When In2Al2P3Sb in Amm2 is calculated with DFT-PBEsol, the cell parameter a is 4.137 Å, the cell parameter along the b axis is 8.222 Å, the c-axis length is 11.69 Å, the density is 4.163 g/cm3, the average nearest-neighbour interatomic distance is 2.464 Å and the average distance from P to its 4 nearest neighbors is 2.493 Å.
When MgZn3O4 in P3m1 is calculated with DFT-PBE, the cell parameter a is 3.293 Å and the c-axis length is 10.52 Å.
When WMo3N4 in P-3m1 is calculated with DFT-PBEsol, the cell parameter a is 2.833 Å and the c-axis length is 11.37 Å.
When vanadium oxymonochloride in Pmmn (biaxially strained by +1.5% in the (001) plane) is calculated with rVV10, the cell parameter a is 3.429 Å, the cell parameter along the b axis is 3.790 Å and the c-axis length is 7.696 Å. Measurements on VOCl (orthorhombic Pmmn, paramagnetic) find a = 3.77, b = 3.297, c = 7.907 Å (150 K, neutron powder diffraction, on the paper's own axes).
When HfTiSe4 in P-3m1 is calculated with PBE+D3(BJ), the cell parameter a is 3.606 Å and the c-axis length is 11.89 Å.
When Te incorporated on the As sublattice in Al3N2As in Cm (on 1 of 5 sublattice sites) is calculated with DFT-PBE, the cell parameter a is 5.861 Å, the cell parameter along the b axis is 10.51 Å, the c-axis length is 3.271 Å, the mean dopant-site bond length (CN = 4) is 2.689 Å and the relative change in volume per atom is 1.510 %.
We ran DFT-PBE on C incorporated on the N sublattice in Cu4SnN4 in P-43m (doped with 25% carbon) and found that its cell parameter a is 4.816 Å, its mean dopant-site bond length (CN = 5) is 2.062 Å and its relative change in volume per atom is 0.453 %.
When SrCaSi in Pnma is calculated with DFT-PBEsol, the cell parameter a is 7.986 Å, the cell parameter along the b axis is 4.891 Å, the c-axis length is 9.024 Å, the density is 2.936 g/cm3, the average nearest-neighbour interatomic distance is 3.087 Å and the shortest interatomic contact is 3.010 Å. When it is measured, a = 8.108, b = 4.944, c = 9.17 Å (diffraction, on the paper's own axes).
When Sr2ZnB2O6 in C2/m is calculated with DFT-PBE, the cell parameter a is 9.310 Å, the cell parameter along the b axis is 5.155 Å, the c-axis length is 6.172 Å, the density is 4.539 g/cm3, the average nearest-neighbour interatomic distance is 1.676 Å and the average distance from Zn to its 6 nearest neighbors is 2.173 Å.
When In substituting for Sn in SnGe in F-43m (25% In) is calculated with DFT (LDA), the cell parameter a is 6.049 Å, the mean dopant-site bond length (CN = 4) is 2.598 Å and the relative change in volume per atom is -0.396 %.
We ran DFT (LDA) on La3Sc in P6_3/mmc and found that its cell parameter a is 7.013 Å, its c-axis length is 5.669 Å, its density is 6.350 g/cm3, its average nearest-neighbour interatomic distance is 3.419 Å and its shortest interatomic contact is 3.408 Å.
When palladium in Im-3m is calculated with DFT-PBE, the cell parameter a is 3.136 Å, the density is 11.46 g/cm3, the average nearest-neighbour interatomic distance is 2.716 Å and the average distance from Pd to its 8 nearest neighbors is 2.716 Å. When Pd (Fm-3m) is measured, the density is 12.02 g/cm³ (at STP).
When B incorporated on the C sublattice (site 2 of 2) in Si2CGe in R3m (on 1 of 8 sublattice sites) is calculated with DFT-PBEsol, the cell parameter a is 3.414 Å, the c-axis length is 36.04 Å, the mean dopant-site bond length (CN = 4) is 2.027 Å and the relative change in volume per atom is 1.252 %.
We ran DFT-PBE on cubic PbTiO3 in Pm-3m and found that its cell parameter a is 3.969 Å, its density is 8.051 g/cm3, its average nearest-neighbour interatomic distance is 2.149 Å and its average distance from Pb to its 12 nearest neighbors is 2.806 Å. Experiment gives it a = 3.96 Å (cubic perovskite). Experiment gives PbTiO3 (tetragonal, P4mm) a density of 7.95 g/cm³ (single crystal, 293 K).
When gallium monophosphide in C2/m (biaxially strained by -1% in the (11-20) plane) is calculated with DFT-PBEsol, the cell parameter a is 6.567 Å, the cell parameter along the b axis is 3.850 Å and the c-axis length is 6.663 Å.
We ran r2SCAN+rVV10 on Sb incorporated on the Te sublattice (site 2 of 4) in SnGeBi4Te8 in P-1 (on 1 of 16 sublattice sites) and found that its cell parameter a is 4.366 Å, its cell parameter along the b axis is 7.544 Å, its c-axis length is 14.18 Å, its mean dopant-site bond length (CN = 3) is 3.010 Å and its relative change in volume per atom is -1.532 %.